First-principles data

crystal	space group	system	method	remark	result	experiment
LaOH	Fddd	-	r2SCAN+rVV10	-	calculated band gap 2.60 eV	-
Fe<sub>2</sub>CoNiB<sub>2</sub>	Fmm2	-	r2SCAN+rVV10	-	DOS near E<sub>F</sub> (about ±0.2 eV) 0.560 states/eV per atom; spin polarization near the Fermi level -56.93 %; largest atomic spin magnetic moment 2.411 Bohr magnetons	-
TiNbC<sub>2</sub>	R-3m	-	SevenNet-l3i5 (machine-learned potential)	-	E<sub>form</sub> -0.74 eV atom⁻¹	-
NaLuS2	R-3m	-	HSE06@PBE	-	calculated direct band gap 4.436 eV	-
LiYFeF<sub>6</sub>	Cc	-	PBE+U	-	largest atomic spin magnetic moment 3.790 Bohr magnetons	-
Pb2HfTiO6	Pmm2	-	DFT-PBE	doubtful	m<sub>e</sub>* 1.20 m_0	-
CoAg	P-6m2	-	DFT-PBEsol	doubtful: it includes the strain energy of another functional's geometry	E<sub>form</sub> 0.48 eV atom⁻¹	-
TiO<sub>2</sub>	Fd-3m	at the lattice parameters of SnO<sub>2</sub>	revPBE	-	calculated direct band gap 2.673 eV	unstrained TiO2 (anatase, I41/amd): smallest direct gap = 3.98 eV (experiment quoted from earlier work)
CdAu<sub>3</sub>	Pm-3m	-	DFT (LDA)	-	cell volume per atom 17.1 Å^3/atom	CdAu3 (P4/mmm): volume = 17.46 Å³/atom (diffraction)
TaVN<sub>2</sub>	Imm2	-	rSCAN	doubtful: it includes the strain energy of another functional's geometry	E<sub>form</sub> -1.37 eV atom⁻¹	-
A-type Y2O3	P-3m1	at 2.5 GPa	DFT-PBE	-	m<sub>e</sub>* 0.80 m_0	-
WSSe	P-6m2	-	PBE0@PBE	-	calculated direct band gap 2.163 eV	WSSe (alloy, P63/mmc): optical gap = 1.77 eV (1 layer, micro-photoluminescence peak)
MgPbBi2	P4/mmm	-	DFT-PBEsol	-	E<sub>form</sub> -0.05 eV atom⁻¹	-
AlSc4N5	R-3m	+1% biaxial strain in the (0001) plane	DFT-r2SCAN	-	ε<sub>zz</sub> (z normal to the (0001) plane) -0.385 %	-
hetaerolite (ZnMn<sub>2</sub>O<sub>4</sub>)	-	+1.2% uniaxial deformation along [001]	DFT-PBE	not the ground state	net magnetization 1.14 μ_B/atom	-
SnSe	Cmcm	-1.5% uniaxial strain along [100], other dimensions held	HSE06@PBE	doubtful: the k-points may have missed a band edge, or a crossing of bands	calculated direct band gap 0.907 eV	unstrained SnSe (orthorhombic, Pnma): smallest direct gap = 1.2 eV (300 K)
CdMgSSe	P3m1	-	DFT-PBE	-	m<sub>e</sub>* 0.16 m_0	-
MnPdGe	P-62m	no spin	WC	-	DOS near E<sub>F</sub> (about ±0.4 eV) 1.644 states/eV per atom	-
Co	I4/mmm	-	AM05	-	DOS near E<sub>F</sub> (about ±0.2 eV) 1.347 states/eV per atom; Fermi-surface average of v<sub>F</sub> 3.366 10⁵ m/s; spin polarization near the Fermi level -78.83 %; largest atomic spin magnetic moment 1.795 Bohr magnetons	Co (phase not stated): ordered moment = 1.71 μB (for Co, net of 3d and 4s parts, neutron diffraction)
SrIn<sub>2</sub>P<sub>2</sub>	P6<sub>3</sub>/mmc	-3% uniaxial deformation along [0001]	DFT-PBE	-	calculated band gap 0.17 eV	-
ordered MgSn<sub>0.5</sub>Ge<sub>0.5</sub>O<sub>2</sub>	Cm	-	rev-vdW-DF2	-	calculated direct band gap 2.198 eV	-
Ge<sub>2</sub>SiN<sub>4</sub>	Cc	-2% uniaxial deformation along [010]	DFT-PBEsol	without LO-TO splitting	highest-frequency Γ mode without LO–TO splitting 899 1/cm	-
SrCaO2	R-3m	-	DFT-PBE	-	a 3.544 Å; length of lattice vector c 17.40 Å; mass density 4.203 g/cm³; mean NN distance 2.485 Å; minimum first-shell coordination distance d<sub>min</sub> of Ca 2.462 Å; maximum first-shell Ca–neighbour separation r<sub>max</sub> 2.462 Å	-
Sn<sub>6</sub>S	P-31c	+1% biaxial strain in (0001), no Poisson relaxation	rev-vdW-DF2	-	mean NN distance 2.877 Å; minimum first-shell coordination distance d<sub>min</sub> of S 2.877 Å; maximum first-shell S–neighbour separation r<sub>max</sub> 2.877 Å	-
Si5GeN8	Pm	+1.5% uniaxial strain along [100]	DFT (LDA)	-	hole effective mass m<sub>h</sub>* harmonically averaged over directions 1.038 m_0	-
Ni<sub>2</sub>AlAs	Pmc2<sub>1</sub>	biaxial ε<sub>∥</sub> = +2%, (100) plane	DFT-PBEsol	-	a 3.480 Å; b 5.679 Å; length of lattice vector c 5.356 Å; mass density 6.879 g/cm³; mean NN distance 2.346 Å; minimum first-shell coordination distance d<sub>min</sub> of Al 2.381 Å	-
Ba<sub>4</sub>Ta<sub>2</sub>O<sub>9</sub>	P6<sub>3</sub>/m	+2.4% biaxial strain in (0001), no Poisson relaxation	DFT-PBEsol	-	E<sub>strain</sub> 12.69 meV atom⁻¹; mean biaxial stress (tension positive) 4.671 GPa	-
ordered PtGe<sub>0.125</sub>Si<sub>0.875</sub>	Pm	-	vdW-DF-cx	-	DOS near E<sub>F</sub> (about ±0.4 eV) 0.252 states/eV per atom	-
FeNiZnSn	P4mm	-	DFT-PBE	-	cell volume per atom 14.6 Å^3/atom	-
ordered Ba<sub>0.5</sub>Ca<sub>0.5</sub>TaO<sub>3</sub>	I-42m	-	DFT-PBE	-	DOS near E<sub>F</sub> (about ±0.2 eV) 0.251 states/eV per atom	-
ordered Ge<sub>2.5</sub>Si<sub>0.5</sub>N<sub>4</sub>	R-3m	-	HSE06@PBE	-	calculated direct band gap 3.413 eV	-
Ti<sub>3</sub>WIrCu<sub>5</sub>	Amm2	at p = 8 GPa	DFT-r2SCAN	-	cell volume per atom 13.2 Å^3/atom	-